First-principles data

## IrBa2Li (R3m)
r2SCAN+rVV10 results
average volume per atom: 35 A^3/atom

## HgSO4 (Pmn21)
r2SCANh results
average volume per atom: 13 A^3/atom
experiment: volume 12.65 Å³/atom (diffraction)

## CuCsO (I4/mmm)
r2SCAN results
total (electronic + ionic) dielectric constant: 8

## pyrochlore Cd2Sb2O7
an optimally tuned hybrid (PBE-based) results
tuned fraction of short-range exact exchange: 23.3 %
WF spread Ω for the orbital used to tune the hybrid: 1.13 Å²

## Cu3TbTe3 (R-3)
r2SCAN, on the structure from HSE06 results
ε_∞ (r2SCAN): 11.97

## SnCaO3 (R-3)
r2SCAN results
calculated minimum vertical gap between the valence and conduction bands: 4.09 eV

## GaGeO3 (P-31m)
r2SCAN results
density: 5.08 g/cc
energy relative to the most stable decomposition products: 44 meV atom⁻¹
cohesive energy (E_coh): 4.87 eV atom⁻¹

## Cu2CdSiSe4 (I-42m), (001) surface
r2SCAN results
surface energy: 0.3 J/m^2

## CdSnSbP (Cc), (021) surface
r2SCAN results
surface energy: 0.5 J/m^2

## WY6O12 (R-3)
r2SCAN+rVV10 results
heat of formation: -3.7 eV atom⁻¹
experiment: formation enthalpy -6694 kJ/mol

## spinel In2ZnO4 (Fd-3m)
r2SCAN results
magnetic moment: 0.0 μB per atom

## Be2Si2As3P (C2)
DD-RSH-CAM with spin-orbit coupling results
calculated band gap E_g: 1.6 eV

## HoCd3Pb (Imma)
r2SCAN results
average volume per atom: 24 A^3/atom

## ZrSiO4 (100) surface (I41/amd)
r2SCAN+rVV10 results
ionization energy: 7.8 eV

## Mn2K3F7 (I4/mmm)
HSE06 results
average volume per atom: 16 A^3/atom

## BiAuK2 (Cmcm), gap: G0W0
MPB, on r2SCAN+rVV10 with the gap of G0W0@r2SCAN results
min. wavelength for anomalous dispersion (negative β_2) in a waveguide: 915 nm